Calculated properties

Task: estimate the r2SCAN result for Cd2PI in P3m1 (+2% uniaxial strain along [11-20]).
Answer: theoretical minimum direct energy gap 0.354 eV

Q: What does HSE06 give for cubic SrHfO3 in Pm-3m?
A: The theoretical minimum direct energy gap is 5.676 eV.
In the lab, SrHfO3 (Pnma) shows a band gap of 6.1 eV (film, spectroscopic ellipsometry).

Q: What does PBEsol give for In2Al2S5O in C2 (+2% uniaxial strain along [100], other dimensions held)?
A: The theoretical minimum direct energy gap is 0.630 eV.

Task: estimate the LDA result for SC16 CuBr (remark: doubtful: the gap is so narrow that the bands may be crossed or inverted).
Answer: theoretical minimum direct energy gap 0.053 eV
When CuBr (F-43m) is measured, the optical gap is 2.97 eV (the lowest exciton, extrapolated to 0 K).

Q: What does LDA give for Pb₂HfTiO₆ (lead hafnium titanium oxide) in P4/mmm?
A: The theoretical minimum direct energy gap is 1.631 eV.

Q: What does PBE give for GeSi₇ in I-42m?
A: The theoretical minimum direct energy gap is 0.673 eV.

Task: estimate the r2SCAN0 result for AlBN₂ in Amm2 (pressure: 4 GPa).
Answer: theoretical minimum direct energy gap 5.411 eV

Task: estimate the PBE result for BeHgS₂ (beryllium mercury sulfide) in R3m.
Answer: theoretical minimum direct energy gap 0.822 eV

Q: What does HSE06 give for a sheet of Mo2SeTe3 (+1% uniaxial strain in its plane, at right angles to a shortest lattice vector)?
A: The theoretical minimum direct energy gap is 1.732 eV.

Q: What does PBE0@PBE give for Mg₂CdZn₃O₆ (magnesium cadmium zinc oxide) in Pmmm?
A: The theoretical minimum direct energy gap is 3.757 eV.

Task: estimate the GLLB-SC result for GeSi₅N₈ in I-4 (uniaxial strain ε = +1.5% along [110]).
Answer: theoretical minimum direct energy gap 5.992 eV

Task: estimate the PBEsol result for HgB₂TiO₆ in R-3 (biaxial ε∥ = -0.75%, (0001) plane).
Answer: theoretical minimum direct energy gap 2.531 eV

Task: estimate the LAK result for Sc₃AlO₆ (scandium aluminum oxide) in R-3.
Answer: theoretical minimum direct energy gap 4.961 eV

Q: What does PBEsol give for ScAlO₃ (scandium aluminum oxide) in R3 (-1.5% (0001) biaxial strain, out-of-plane dimension fixed)?
A: The theoretical minimum direct energy gap is 4.566 eV.

Task: estimate the HSE06@PBE result for InGaAlAs3 in Imm2 (-0.5% uniaxial strain along [010]).
Answer: theoretical minimum direct energy gap 0.947 eV

Q: What does PBEsol give for Na₆AsPS₄Se₄ in P1 (biaxial ε∥ = -0.5%, (001) plane)?
A: The theoretical minimum direct energy gap is 0.964 eV.